compound & symmetry & case & theory & remark & result & experimental value \\
\hline
tetragonal AgZn2GaSe4 & I-42m, No. 121 & - & ensemble Monte Carlo (on r²SCAN's valleys corrected by HSE06) & - & electron velocity roll-off from the peak field E_p to 2E_p 35 %; peak drift velocity v_p of electrons 1.83 10⁷ cm/s; applied field needed to bring electrons to 90% of their highest drift velocity 17 kV/cm; electron mobility parallel to the electric field (Monte Carlo) 1200 cm2/V·s; electric field at peak electron drift velocity 22 kV/cm; average carrier energy for electrons under a 100 kV/cm applied field 1.064 eV & - \\
MgO & Fm-3m & (100) surface & r2SCAN & - & γ_surf 1.09 J m-2 & surface energy = 1.15 J/m² (NaCl type, (100) face) \\
rhombohedral Na6Au2Zn & R-3m, No. 166 & - & r2SCAN & - & modulus of rigidity (G) 9 GPa; Young's modulus E 24 GPa & - \\
FeC3O3S & P-1 & (001) surface, no spin & r2SCAN & - & ionization potential (IP) 6.03 eV & - \\
rhombohedral NiGeO3 & R-3, No. 148 & - & r²SCAN+U & - & compression modulus 216 GPa & - \\
YCu4P2 & R-3m & - & r2SCAN & - & compression modulus 125 GPa & - \\
trigonal SrMnSeO6 & P312, No. 149 & - & r²SCAN+U & - & ΔH_f -1.83 eV per atom & - \\
1T-ZrTe2 & - & - & rev-vdW-DF2 & - & crystallographic density D_x 6.43 g/cm^3; formation energy with respect to competing phases -52 meV atom⁻¹; Fermi-level density of states 0.33 per eV per atom & density = 6.38 g/cm³ \\
Ba4InBi4 & P-43n & - & r2SCAN & - & net magnetic moment μ 0.00 Bohr magnetons per atom & - \\
L12 Zr3In & - & - & r2SCAN & - & avg. imaginary dielectric constant from band-to-band transitions (800–2500 nm) 49.6; mean absorption cross section per unit volume of a small sphere in water at wavelengths from 700 to 1350 nm 4.5 μm² per μm³; mean absorption cross section per unit volume of a small sphere in water at wavelengths from 400 to 700 nm 15.0 μm² per μm³ & - \\
monoclinic Ni2IO6 & C2, No. 5 & - & r²SCAN+U & - & net magnetic moment μ 0.00 Bohr magnetons per atom & - \\
tetragonal Al4SnSb2Te & I-42m, No. 121 & - & r²SCAN+rVV10 & - & r2SCAN-BTE κ_l ∥ a at 300 K 28.18 W m-1 K-1; BTE-calculated b-direction phonon thermal conductivity κ_ph at 300 K in r2SCAN 28.18 W m-1 K-1; c-axis lattice thermal conductivity at 300 K from the Boltzmann transport equation with r2SCAN 24.33 W m-1 K-1; r2SCAN BTE mean free path Λ_50 at 50% thermal conductivity accumulation at 300 K 279.2 nm; directionally averaged lattice thermal conductivity κ_l at 300 K for a monoisotopic composition (Peierls–Boltzmann equation, r2SCAN) 28.42 W m-1 K-1; four-phonon contribution to the total scattering rate of heat-carrying phonons at 300 K (BTE, r2SCAN) 15.0 % & - \\
orthorhombic Zr3PdC & Cmcm, No. 63 & - & HSE06 & - & crystallographic density D_x 7.40 g/cm^3; formation energy with respect to competing phases -5 meV atom⁻¹ & - \\
2H-TaS2 & - & - & r²SCAN, from the optical spectrum & - & intraband plasma frequency 3.00 eV & plasma energy = 2.98 eV (single crystal, in the basal plane, in-plane reflectivity) \\
monoclinic FeO & C2/c, No. 15 & - & derived from displacements and Berry phases for the dielectric response (r²SCAN+U) & - & average polar-mode frequency ⟨ω⟩ 285 cm^-1 & - \\
BeGeP2 & I-42d & - & HSE06 with spin-orbit coupling where it matters, over all directions & - & conduction-band effective mass 0.43 m_e & - \\
tetragonal Pd5TlP & P4/mmm, No. 123 & - & r2SCAN & - & plasma energy ħω_p (r2SCAN) 3.28 eV; r2SCAN square-wire resistivity ρ (w = 8 nm, T = 300 K) 34.3 μΩ-cm; phonon-limited resistivity at 77 K from the Ziman formula (r2SCAN) 2.50 μΩ-cm; τ_Drude (300 K, r2SCAN) 32.8 fs; temperature coefficient of resistivity (TCR) due to electron-phonon scattering at 300 K, calculated with r2SCAN 0.358 % per K; electrical resistivity anisotropy ratio (max/min) 1.65 & - \\
monoclinic Ag3VO4 & C2/c, No. 15 & - & r²SCAN+rVV10 & - & atomic volume 14.1 Å^3/atom & volume = 14.55 Å³/atom (153 K, diffraction) \\
Ag2O3 & Fdd2 & - & HSE06 & - & theoretical bandgap 1.75 eV & - \\
Mg(OH)F & Pnma & - & DD-r²SCANH & - & theoretical bandgap 9.99 eV & - \\
phenakite-type Li2SeO4 & - & - & r2SCAN & - & maximum directional lattice thermal conductivity at 300 K from the Boltzmann transport equation with r2SCAN 5.61 W m-1 K-1 & - \\
monoclinic Mg2FeTa2O8 & C2/c, No. 15 & - & r²SCAN+U & the magnetic order is undecided & maximum local magnetic moment 3.44 μB; μ_0M 0.32 T; FM stabilisation energy against the most favourable competing order -1 meV per magnetic atom & - \\
tetragonal Sc4ZrN5 & I4/m, No. 87 & - & r2SCAN & - & net magnetic moment μ 0.00 Bohr magnetons per atom & - \\
InB3O6 & Ibam & temperature: 300 & r2SCAN & - & maximum directional lattice thermal conductivity at 300 K from the Boltzmann transport equation with r2SCAN 6.32 W m-1 K-1; directionally averaged lattice thermal conductivity κ_l at 300 K for a monoisotopic composition (Peierls–Boltzmann equation, r2SCAN) 4.34 W m-1 K-1; four-phonon contribution to the total scattering rate of heat-carrying phonons at 300 K (BTE, r2SCAN) 10.0 %; r2SCAN BTE mean free path Λ_50 at 50% thermal conductivity accumulation at 300 K 5.6 nm; r2SCAN-BTE κ_l ∥ a at 300 K 3.06 W m-1 K-1; BTE-calculated b-direction phonon thermal conductivity κ_ph at 300 K in r2SCAN 3.36 W m-1 K-1 & - \\
Sr2Ge3O8 & P63mc & - & Boltzmann equation in the hybrid HSE06 & - & fractional contribution of the wave-like channel to κ_ph at T = 300 K (BTE, HSE06 force constants) 14.74 %; lattice thermal conductivity anisotropy κ_max/κ_min at 300 K (HSE06) 1.02; smallest principal value of the lattice thermal conductivity tensor at 300 K (HSE06) 3.61 W m-1 K-1; mode-averaged phonon linewidth normalized by frequency at 300 K with the HSE06 hybrid functional 3.3 %; HSE06-BTE ⟨κ_l⟩ at 300 K 3.64 W m-1 K-1 & - \\
orthorhombic BaMg2O3 & Cmc21, No. 36 & - & DD-r²SCANH with spin-orbit coupling & - & DD-r²SCANH E_g(min. direct) − E_g(fundamental) 0.10 eV & - \\
rhombohedral Pb3SnTe4 & R-3m, No. 166 & - & r²SCAN+rVV10 & - & net magnetic moment μ 0.00 Bohr magnetons per atom & - \\
rhombohedral Sc2PbP & R-3m, No. 166 & - & r2SCAN & - & net magnetic moment μ 0.00 Bohr magnetons per atom & - \\
monoclinic BiInS & C2/m, No. 12 & - & HSE06 & - & theoretical bandgap 0.82 eV & - \\
rhombohedral LuZnGaO4 & R3m, No. 160 & - & HSE06 & - & n-type Fermi surface complexity factor N_v*K* from HSE06 1; effective mass m* of electrons along the axis of smallest mass from the HSE06 hybrid functional 0.34 m_e; HSE06 electron effective mass along the heaviest direction 0.37 m_e; min[E_CB2(k) − E_CB1(k)] for k near the CBM (HSE06) 2.64 eV; assured n-type complexity factor calculated with the HSE06 hybrid functional 1; assured m*_DOS,e (HSE06) 0.34 m_e & - \\
monoclinic Ge3SbTe6 & P21/m, No. 11 & - & r²SCAN+rVV10 & - & modulus of rigidity (G) 14 GPa; Young's modulus E 35 GPa & - \\
triclinic FeTiO3 & P-1, No. 2 & - & HSE06, on the structure from r²SCAN+U, of the electrons alone, at long wavelengths & - & refractive index anisotropy (Δn) 0.171; optical refractive index 2.296 & FeTiO3 (ilmenite, R-3): refractive index = 2.7 (at 589 nm, in the basal plane) \\